Computed values

CO2-III (Cmce) / rVV10 / bulk modulus: 10 GPa [observed: CO2 (Pa-3): bulk modulus 8 GPa (from measured speeds of sound)]